[evGW0] KLiCdO2 [C2/m, monoclinic]: computed VBM–CBM gap = 3.7 eV
[DD-r²SCANH with spin-orbit coupling] barium tetratitanate [Pmmn, orthorhombic]: computed VBM–CBM gap = 5.0 eV; vs measured: band gap 3.7 eV
[DFT (r2SCAN)] W2Al [I4/mmm, tetragonal]: computed VBM–CBM gap = 0.0 eV
[DFT (r2SCAN)] iron arsenic sulfide [P21/c, monoclinic]: computed VBM–CBM gap = 0.8 eV; vs measured: band gap 0.78 eV
[DFT (r2SCAN)] Chevrel-phase NaMo6Se8: computed VBM–CBM gap = 0.0 eV
[hybrid DFT (HSE06)] K5ScO4 [Pmmn, orthorhombic]: computed VBM–CBM gap = 3.7 eV
[HSE06+D3] Pb2Ti3O8 [C2/m, monoclinic]: computed VBM–CBM gap = 2.8 eV
[DD-RSH-CAM with spin-orbit coupling] sodium yttrium pyrophosphate [P21, monoclinic]: computed VBM–CBM gap = 10.1 eV
[DFT (r2SCAN)] Na4F3 [R-3m, rhombohedral]: computed VBM–CBM gap = 0.0 eV
[hybrid DFT (HSE06)] CuBe35Se36 [Cm, monoclinic]: computed VBM–CBM gap = 0.8 eV
[hybrid DFT (HSE06)] ordered Mg0.4Zn0.6Se0.2S0.8 [I-4m2, tetragonal]: computed VBM–CBM gap = 3.6 eV
[r²SCAN+rVV10] defect stannite zinc gallium selenide [I-42m, tetragonal]: computed VBM–CBM gap = 1.6 eV; vs measured: band gap 2.32 eV (defective stannite, single crystal, 298 K, optical absorption)
[r²SCAN+rVV10] CoAl31Bi16Sb16 [C2]: computed VBM–CBM gap = 0.0 eV
[hybrid DFT (HSE06)] thortveitite-type scandium pyrogermanate [C2/m, monoclinic]: computed VBM–CBM gap = 6.3 eV
[r²SCANh] Sc17OsMo3O36 [P1, triclinic]: computed VBM–CBM gap = 1.3 eV
[hybrid DFT (HSE06)] YBi7Zn16V8O48 [P1, triclinic]: computed VBM–CBM gap = 4.1 eV
[rev-vdW-DF2] PdTe2 [P-3m1]: computed VBM–CBM gap = 0.0 eV; vs measured: band gap 0 eV (a metal, no gap)
[TASK] tetragonal barium peroxide: computed VBM–CBM gap = 3.9 eV
[DFT (r2SCAN)] Ba3Rh2Zn7 [I4/mmm, tetragonal]: computed VBM–CBM gap = 0.0 eV
[r²SCAN+rVV10] NiAsS3 [C2/m, monoclinic]: computed VBM–CBM gap = 1.3 eV
[hybrid DFT (HSE06)] Sr2Sc2(B2O5)(BO3)2 [P-1, triclinic]: computed VBM–CBM gap = 6.5 eV
[DFT (r2SCAN)] Pr2HoSi2 [P4/mbm] (remark: 4f levels left out): computed VBM–CBM gap = 0.0 eV
[an optimally tuned hybrid with spin-orbit coupling] Ba2PtO3 [Immm, orthorhombic]: computed VBM–CBM gap = 2.0 eV
[hybrid DFT (HSE06)] Gd7CoSc8O16 [R-3m, rhombohedral]: computed VBM–CBM gap = 0.0 eV
[DFT (r2SCAN)] ZrIrAl [P-62m, hexagonal]: computed VBM–CBM gap = 0.0 eV
[hybrid DFT (HSE06)] CaIn2Se4 [R-3m]: computed VBM–CBM gap = 0.8 eV
[HSE06+D3] CaBi2S4 [R-3m, rhombohedral]: computed VBM–CBM gap = 1.7 eV
[hybrid DFT (HSE06)] Pb7SiO16 [Immm, orthorhombic]: computed VBM–CBM gap = 0.2 eV
[hybrid DFT (HSE06)] Ba2InTaO6 [Fm-3m]: computed VBM–CBM gap = 6.0 eV
[hybrid DFT (HSE06)] scandium oxide [R-3, rhombohedral]: computed VBM–CBM gap = 6.1 eV; vs measured: Sc2O3 (Ia-3): band gap 6.0 eV (approximate)
[hybrid DFT (HSE06)] Ga2Ge2O7 [P21/c, monoclinic]: computed VBM–CBM gap = 4.5 eV
[hybrid DFT (HSE06)] Ag6TcF12 [R-3]: computed VBM–CBM gap = 0.0 eV